* NaAgB2Se4 (I422, No. 97), under an applied pressure of 4 GPa: PBEsol average volume per atom 17 Å³/atom
* ZrHfO4 (zirconium hafnium oxide) (P-4m2, No. 115), (001) biaxial strain, ε = -1%: PET-OMat-S (machine-learned potential) average volume per atom 11 Å³/atom
* AlIn3Sb4 (aluminum indium antimonide) (P-43m, No. 215): PET-OMat-S (machine-learned potential) average volume per atom 35 Å³/atom
* SnSiS4 (I-4, No. 82): PBEsol average volume per atom 25 Å³/atom
* Ba2TiRuO6 (P4/mmm), +1% biaxial strain in the (100) plane: PBE average volume per atom 13 Å³/atom
* LuNbO4 (P2/c), -0.75% biaxial strain in the (001) plane: r²SCAN average volume per atom 12 Å³/atom
* SiSn (Imm2, No. 44): PBEsol average volume per atom 27 Å³/atom
* Pt3Ni3Al2 intermetallic (Pmmm, No. 47), (001) biaxial strain, ε = +1.6%: EAM (force field) average volume per atom 14 Å³/atom
* Ti2TaVSi4 (Pmmm): PBEsol average volume per atom 14 Å³/atom
* Gd2Au6Zn3 intermetallic (R-3c, No. 167): PBE+U average volume per atom 20 Å³/atom
* Mg3FeSi2O8 (Pmc21, No. 26), (001) biaxial strain, ε = -1%: PBEsol average volume per atom 10 Å³/atom
* CoPd3GeSi3 (Pm, No. 6): optB86b-vdW average volume per atom 14 Å³/atom
* GeSi2C3 (P3m1): rev-vdW-DF2 average volume per atom 12 Å³/atom
* ZrTi6N7 (zirconium titanium nitride) (C2/m, No. 12), (001) biaxial strain, ε = -1.6%: GFN1-xTB (tight binding) average volume per atom 9 Å³/atom
* ZrSi3O8 (P-4m2, No. 115), (001) biaxial strain, ε = -3%: rigid-ion Morse (force field) average volume per atom 20 Å³/atom
* Ag2CuBi intermetallic (Pmm2, No. 25): SevenNet-l3i5 (machine-learned potential) average volume per atom 20 Å³/atom
* Pt4HfSi3 (Pm): WC average volume per atom 16 Å³/atom
* palladium diselenide (Pa-3, No. 205): rVV10 average volume per atom 21 Å³/atom; vs experiment: PdSe2 (Pbca): volume = 21.20 Å³/atom (diffraction)
* WMoS4 (tungsten molybdenum sulfide) (P-6m2, No. 187), (0001) biaxial strain, ε = -2%: LDA average volume per atom 16 Å³/atom
* zincblende gallium phosphide (F-43m, No. 216): MS2 average volume per atom 21 Å³/atom; vs experiment: volume = 20.24 Å³/atom (diffraction)
* Ir3Co5 intermetallic (Fmm2, No. 42): SevenNet-0 (machine-learned potential) average volume per atom 12 Å³/atom
* HfWSbP (Imm2, No. 44), (001) biaxial strain, ε = +2.4%: PBE average volume per atom 19 Å³/atom
* Al4Sb3Bi (P-4m2, No. 115): SevenNet-0+D3(BJ) (machine-learned potential) average volume per atom 30 Å³/atom
* GeSi4C5 (Cm, No. 8): GFN1-xTB (tight binding) average volume per atom 12 Å³/atom
* NaLaZr2O6 (sodium lanthanum zirconium oxide) (P4/mmm, No. 123), under an applied pressure of 12 GPa: PET-OMAD-S (machine-learned potential) average volume per atom 13 Å³/atom
* GaAsP2Se6 (P21, No. 4), (100) biaxial strain, ε = +1%: PET-OMat-S (machine-learned potential) average volume per atom 28 Å³/atom
* MgTiCo6C2 (P4/mmm), -1% uniaxial strain along [100]: PBEsol average volume per atom 10 Å³/atom
* Ti3Pd3GeSi2 (P-62m), -2.4% biaxial strain in the (0001) plane: r²SCAN average volume per atom 15 Å³/atom
* TaNb3N4 (tantalum niobium nitride) (Imm2, No. 44): revPBE average volume per atom 11 Å³/atom
* MgZn5Sb4 (magnesium zinc antimonide) (P-42m, No. 111), under an applied pressure of 4.5 GPa: LDA average volume per atom 23 Å³/atom
* InGa4As5 (indium gallium arsenide) (R3m, No. 160): PBE average volume per atom 25 Å³/atom
* MgRuSn4 intermetallic (I4/mcm, No. 140), (001) biaxial strain, ε = -2.4%: PET-OMat-S (machine-learned potential) average volume per atom 22 Å³/atom; vs experiment: unstrained MgRuSn4 (I4/mcm): volume = 21.21 Å³/atom (diffraction)